Calculated properties

HSE06 gives Se$_\text{Te}^{0}$ (site 2 of 3) in ordered Ga$_{2}$Se$_{1.5}$Te$_{1.5}$ in Cm (30-site supercell) a calculated widest gap near the Fermi level of 1.596 eV and a calculated gap between filled and empty levels of 1.596 eV.

DD-r²SCANH gives chromium incorporated on the germanium sublattice in stannite-type CZGeS (1 in 5) a calculated widest gap near the Fermi level of 1.238 eV, a calculated gap between filled and empty levels of 1.238 eV, a net spin moment of the cell of 2 μB and a largest spin moment on one atom of 2.409 μB. As measured, undoped Cu2ZnGeS4 (stannite, I-42m) has a band gap of 2.25 eV (300 K, direct).

HSE06 gives Sb$_\text{Te}$ (4-fold site) in Sc$_{2}$Te$_{3}$ in P$\bar{1}$ (1 out of 18) a calculated widest gap near the Fermi level of 0.663 eV and a calculated gap between filled and empty levels of 0.000 eV.

optB88-vdW gives Al$_\text{B}$ in Sr$_{2}$BN$_{2}$F in Pnma (dopant: Al, 12.5%) a calculated widest gap near the Fermi level of 2.000 eV and a calculated gap between filled and empty levels of 2.000 eV.

sX-LDA gives Ge substituting for V (5-fold site) in LiV3O8 in P21/m (1 in 12) a calculated widest gap near the Fermi level of 3.015 eV, a calculated gap between filled and empty levels of 3.015 eV, a net spin moment of the cell of 1 μB and a largest spin moment on one atom of 0.852 μB.

PBE0 predicts that In$_{7}$NP$_{3}$As$_{3}$ in Imm2 has a calculated widest gap near the Fermi level of 0.957 eV and a calculated gap between filled and empty levels of 0.957 eV.

r²SCANh predicts that In$_\text{Ti}$ in baddeleyite-type TiO$_{2}$ (1 out of 8) (remark: doubtful: the moment doesn't fit the electron count, so bands are partly filled on this k-mesh) has a calculated widest gap near the Fermi level of 2.959 eV, a calculated gap between filled and empty levels of 0.000 eV, a net spin moment of the cell of 0.833 μB and a largest spin moment on one atom of 0.162 μB. In the lab, undoped TiO2 (phase not stated) shows a band gap of 3.1 eV (298 K).

DD-r²SCANH gives Cd2HgSeTe2 in Cm a calculated widest gap near the Fermi level of 1.023 eV and a calculated gap between filled and empty levels of 1.023 eV.

CAM-B3LYP predicts that InGa7P8 in Amm2 has a calculated widest gap near the Fermi level of 4.911 eV and a calculated gap between filled and empty levels of 4.911 eV.

r²SCAN+rVV10 predicts that Sn$_\text{As}$ in ScAsS$_{3}$ in Pnma (1 out of 8) has a calculated widest gap near the Fermi level of 0.341 eV and a calculated gap between filled and empty levels of 0.182 eV.

r²SCAN-L predicts that Ge$_{3}$N$_{4}$ in I4$_{1}$/amd has a calculated widest gap near the Fermi level of 2.446 eV and a calculated gap between filled and empty levels of 2.446 eV.

r²SCANh predicts that V$_\text{F}^{0}$ (6-fold site) in CsK$_{2}$PdF$_{5}$ in P4/mbm (36-site supercell) has a calculated widest gap near the Fermi level of 2.908 eV, a calculated gap between filled and empty levels of 2.908 eV, a net spin moment of the cell of 1 μB and a largest spin moment on one atom of 0.660 μB.

r²SCAN+rVV10 gives V$_\text{Ga}^{0}$ (site 5 of 7) in Ga$_{7}$P$_{2}$As$_{5}$ in Cm (28-site supercell) a calculated widest gap near the Fermi level of 1.108 eV and a calculated gap between filled and empty levels of 0.000 eV.

CAM-B3LYP predicts that Mg$_\text{i}^{0}$ in MgNiF$_{5}$ in C2/c (28-site supercell) (remark: not the ground state; doubtful) has a calculated widest gap near the Fermi level of 3.248 eV.

B1WC predicts that V$_\text{Se}^{0}$ (site 7 of 7) in ordered W$_{0.25}$Mo$_{0.75}$Se$_{1.75}$Te$_{0.25}$ in Pm (24-site supercell) has a calculated widest gap near the Fermi level of 0.905 eV and a calculated gap between filled and empty levels of 0.905 eV.

LDA predicts that Rh$_\text{Mg}$ in MgC$_{2}$ in P4$_{2}$/mnm (1 out of 16) (remark: doubtful) has a calculated widest gap near the Fermi level of 0.566 eV.

LDA predicts that Ga$_\text{B}$ in Mg$_{3}$BN$_{3}$ in P4/mmm (1 out of 8) has a calculated widest gap near the Fermi level of 0.203 eV and a calculated gap between filled and empty levels of 0.000 eV.

r²SCAN predicts that Cd$_{3}$AsI$_{3}$ in Pm has a calculated widest gap near the Fermi level of 1.401 eV and a calculated gap between filled and empty levels of 1.401 eV.

HSE06 gives S$_\text{Zn}^{0}$ (site 2 of 6) in ordered ZnS$_{0.5}$Te$_{0.5}$ in Cm (36-site supercell) a calculated widest gap near the Fermi level of 1.170 eV and a calculated gap between filled and empty levels of 1.170 eV. In the lab, undoped ZnS0.5Te0.5 (alloy) shows a band gap of 2.36 eV.

HSE06 gives V$_\text{Cl}^{0}$ in CsScCdCl$_{6}$ in P312 (27-site supercell) (remark: doubtful: the cell's symmetry or starting geometry may have kept it from a lower structure) a calculated widest gap near the Fermi level of 4.527 eV, a calculated gap between filled and empty levels of 0.618 eV and a largest spin moment on one atom of 0.614 μB.

r²SCAN+SOC predicts that a neutral As vacancy (site 3 of 5) in In7GaP3As5 in P1 (32-atom cell) has a calculated widest gap near the Fermi level of 0.409 eV and a calculated gap between filled and empty levels of 0.000 eV.

HSE06 predicts that Au$_\text{Ni}$ (6-fold site) in La$_{2}$Ni$_{2}$O$_{5}$ in C2/c (1 out of 8) has a calculated widest gap near the Fermi level of 1.700 eV, a calculated gap between filled and empty levels of 1.700 eV, a net spin moment of the cell of 5 μB and a largest spin moment on one atom of 1.710 μB.

HSE06+D3(BJ) predicts that I substituting for Te (site 3 of 6) in BiInSb2Te6 in Cm (1 in 18) has a calculated widest gap near the Fermi level of 0.270 eV and a calculated gap between filled and empty levels of 0.000 eV.

LDA gives a neutral Cu interstitial in BiSAt in P21/m (24-atom cell) a calculated widest gap near the Fermi level of 0.879 eV and a calculated gap between filled and empty levels of 0.000 eV.

HSE06 predicts that As substituting for Al in Ca4Al6O13 in I-43m (8.33% As) has a calculated widest gap near the Fermi level of 4.438 eV and a calculated gap between filled and empty levels of 4.438 eV.

SOGGA11-X predicts that Se substituting for S (site 3 of 4) in HgZn3S4 in Pm (1 in 16) has a calculated widest gap near the Fermi level of 4.067 eV and a calculated gap between filled and empty levels of 4.067 eV.

DD-r²SCANH gives Pt$_{3}$CdO$_{6}$ in Cmmm a calculated widest gap near the Fermi level of 0.963 eV and a calculated gap between filled and empty levels of 0.963 eV.

DD-RSH-CAM gives N$_\text{P}$ in ordered InP$_{0.4}$As$_{0.6}$ in C2 (1 out of 6) a calculated widest gap near the Fermi level of 0.429 eV and a calculated gap between filled and empty levels of 0.429 eV. In experiments on InP0.4As0.6 (alloy, F-43m), the band gap is 0.79 eV (film, 77 K, photoluminescence).

HSE06 predicts that V$_\text{Na}^{0}$ in Na$_{3}$NbSe$_{4}$ in I$\bar{4}$3m (32-site supercell) has a calculated widest gap near the Fermi level of 2.015 eV.

HSE06 predicts that ordered Rb$_{2}$K$_{0.5}$Na$_{0.5}$Sb in P$\bar{6}$m2 has a calculated widest gap near the Fermi level of 0.701 eV and a calculated gap between filled and empty levels of 0.701 eV.

DSH gives LaBiO$_{2}$Te in I4mm a calculated widest gap near the Fermi level of 1.521 eV and a calculated gap between filled and empty levels of 1.521 eV.

HISS gives V$_\text{Zn}^{0}$ (site 2 of 3) in Zn$_{6}$S$_{2}$Se$_{3}$Te in P$\bar{4}$m2 (24-site supercell) (remark: doubtful: the cell, or its vacuum, may be too small for this result) a calculated widest gap near the Fermi level of 1.601 eV and a calculated gap between filled and empty levels of 1.601 eV.